RPBE gives chalcopyrite ZnSnP2 (I-42d) (remark: without LO-TO splitting) a highest zone-center phonon frequency of 329 cm-1.
MS2 predicts that CdI2-type I2Mn has a lattice constant a of 4.120 Å and a lattice constant c of 7.212 Å. Measurements on I2Mn (P-3m1) find a = 4.168, c = 6.834 Å (hexagonal).
r2SCAN predicts that NdB4 (P4/mbm) has a formation energy of -0.63 eV/atom. In experiments on it, the formation enthalpy is -266 kJ/mol, or -0.552 eV per atom (give or take 0.016, at 298 K).
rVV10 gives cesium copper iodide (CsCu2I3) (Cmcm) a formation energy of -0.61 eV/atom.